First-principles data

With PET-OMat-S (machine-learned potential), we obtain for TiNbMo2 in Imm2 (+0.8% uniaxial strain along [100]) a volume of 16.5 Å3/atom.
Calculations on MgCu5O6 in Cm with MACE-MPA-0 (machine-learned potential) yield a volume of 11.7 Å3/atom.
With PBEsol, we obtain for Ga3V3As8 in P-6 a volume of 23.2 Å3/atom.
With MACE-MPA-0 (machine-learned potential), we obtain for FeCo5Pt6 in Cmmm a volume of 13.6 Å3/atom.
Calculations on kesterite-type Cu2ZnSnS4 (+0.8% biaxial strain in the (001) plane) with PBEsol yield a volume of 19.6 Å3/atom. When unstrained Cu2ZnSnS4 (I-4) is measured, the volume is 20.02 Å³/atom (293 K, diffraction).
Calculations on Ti2HfO5 in Cm (-2.4% biaxial strain in the (001) plane) with GFN1-xTB (tight binding) (remark: doubtful: it relaxed to a cell whose proportions differ from the given one's by over 8%) yield a volume of 11.2 Å3/atom.
Calculations on Mg4S3Te in Pm (+0.75% uniaxial strain along [010]) with r2SCAN yield a volume of 25.1 Å3/atom.
With PBE+U, we obtain for SrNi2Ge2O7 in Cmcm a volume of 14.7 Å3/atom.
With MACE-MPA-0 (machine-learned potential), we obtain for Cu2In2SnSb in P-4m2 a volume of 22.9 Å3/atom.
With r2SCAN, we obtain for IrMoO5 in Amm2 (-2.4% biaxial strain in the (001) plane) a volume of 12.6 Å3/atom.
Calculations on CdSnSb2 in I-42d (-1.5% biaxial strain in the (001) plane) with optB88-vdW yield a volume of 36.4 Å3/atom.
With rev-vdW-DF2, we obtain for PdSe2 in Pa-3 (+1.5% biaxial strain in the (010) plane) a volume of 20.3 Å3/atom. As measured, unstrained PdSe2 (Pbca) has a volume of 21.20 Å³/atom (diffraction).